TiNiGe2 in Pmn2_1, ε_[100] = -1.5%, uniaxial by DFT-PBEsol => density of states within about 0.2 eV of the Fermi level 0.426 states/eV per atom, energy relative to the unstrained cell 1.698 meV/atom, uniaxial stress, positive in tension -2.334 GPa
1T-WS2 in P-3m1 by AM05 => density of states within about 0.2 eV of the Fermi level 0.362 states/eV per atom, mean Fermi velocity 4.488 10⁵ m/s
TaPt2Te6 in C2/m, at 3 GPa by DFT (LDA) => density of states within about 0.2 eV of the Fermi level 0.486 states/eV per atom
Ag3Cu3Sn2 in Pmm2, -1.5% biaxial strain in the (001) plane by revTPSS => density of states within about 0.2 eV of the Fermi level 0.280 states/eV per atom
ZrAlB4 in Pmmm by DFT-PBE => density of states within about 0.2 eV of the Fermi level 0.161 states/eV per atom
Ni in Fm-3m by DFT-PBE => density of states within about 0.2 eV of the Fermi level 1.692 states/eV per atom, mean Fermi velocity 2.760 10⁵ m/s, spin polarisation near the Fermi level -79.44 %, largest spin moment on one atom 0.624 μB, Drude plasma energy (mean over directions) 6.964 eV, resistivity times mean free path, ρλ (mean over directions) 4.171 10⁻¹⁶ Ω m² [experimental value: ordered moment = 0.62 μB (for Ni, neutron scattering), plasma energy = 4.88 eV (Drude fit by eye to infrared optical constants); Ni (Fm-3m): product of resistivity and mean free path = 18.3 10⁻¹⁶ Ω m² (film, 295 K, by Fuchs' model, Fuchs-Sondheimer fit of resistivity against thickness)]
Mg2Co3Cu3C2 in P-4m2, at p = 5 GPa by DFT-PBEsol => density of states within about 0.2 eV of the Fermi level 0.586 states/eV per atom
LaAgPb5 in P4/mmm by DFT-PBEsol => density of states within about 0.2 eV of the Fermi level 0.455 states/eV per atom